Calculated properties

Al2 Fe3 Pb1 (P-6m2, no. 187) was studied in PBEsol, where its cell volume per atom equals 15.8 Å³/atom.

Within PBEsol, C3 Ge1 Nb1 W1 (P3m1, no. 156) is found to have a cell volume per atom of 12.8 Å³/atom.

MgAl2O4 (Cmcm) (+0.75% uniaxial strain along [100]) was studied in r2SCAN, where its cell volume per atom equals 8.6 Å³/atom. In the lab, unstrained MgAl2O4 (Fd-3m) shows a volume of 9.42 Å³/atom (diffraction).

Al1 B1 Cr2 (P63/mmc, no. 194) ([11-20] axis strained uniaxially by +1.6%) was studied in r2SCAN, where its cell volume per atom equals 11.3 Å³/atom.

Within SCAN, Hg2 Mg2 S1 Se3 (P3m1, no. 156) is found to have a cell volume per atom of 26.7 Å³/atom.

antimony pentoxide (Sb2O5) (C2/c, no. 15) was studied in LDA, where its cell volume per atom equals 11.6 Å³/atom. Measurements on it find a volume of 11.37 Å³/atom (diffraction).

Ba2 F1 N2 (C2/c, no. 15) (under biaxial strain of -1% in the (001) plane) was studied in r2SCAN, where its cell volume per atom equals 19.6 Å³/atom.

indium sulfide (In2S3) (Imm2, no. 44) was studied in PBEsol+D3(BJ), where its cell volume per atom equals 24.0 Å³/atom. When In2S3 (R-3c) is measured, the volume is 21.83 Å³/atom (diffraction).